[r2SCAN] B3O4F (Fdd2): calculated band gap = 6.84 eV
[r2SCAN+rVV10] USbN (I4/mmm): calculated band gap = 0.00 eV
[HSE06] Cs2CuSbCl6 (Fm-3m): calculated band gap = 1.71 eV; vs measured: Cs2CuSbCl6 (double perovskite, Fm-3m): optical gap = 1.5 eV (film, 298 K, direct, UV-Vis Tauc plot)
[DD-r2SCANH with spin-orbit coupling] ZrNCl (R-3m): calculated band gap = 3.29 eV; vs measured: band gap = 2.5 eV
[HSE06] orthorhombic AuS2I (Pnnm, No. 58): calculated band gap = 0.78 eV
[DD-RSH-CAM with spin-orbit coupling] tetragonal Zn3Te2S (I-4m2, No. 119): calculated band gap = 2.21 eV
[r2SCAN+U+rVV10] tetragonal FeBr2 (I-42d, No. 122): calculated band gap = 2.63 eV
[HSE06] rhombohedral Ca3SnI8 (R-3m, No. 166): calculated band gap = 2.69 eV
[GW (G0W0@r2SCAN)] stannite Ag2CdGeSe4 (I-42m, No. 121): calculated band gap = 0.74 eV
[HSE06] monoclinic Fr2TaOF5 (P2_1/m, No. 11): calculated band gap = 6.73 eV
[r2SCAN] monoclinic CaTiSiO5 (C2/c, No. 15): calculated band gap = 3.47 eV
[r2SCAN] cubic Sc4Rh7Si6 (Im-3m, No. 229): calculated band gap = 0.00 eV
[r2SCAN] tetragonal TlInTe2 (I-42d, No. 122): calculated band gap = 1.53 eV; vs measured: TlInTe2 (I4/mcm): band gap = 0.86 eV (indirect)
[DD-RSH-CAM with spin-orbit coupling] rhombohedral BaSc2ZrSe6 (R-3, No. 148): calculated band gap = 2.03 eV
[r2SCAN+rVV10] BaMnCu3Ge3 (P4/nmm): calculated band gap = 0.00 eV
[HSE06] vacancy-ordered double perovskite Cs2PtBr6: calculated band gap = 2.20 eV; vs measured: optical gap = 1.88 eV (powder)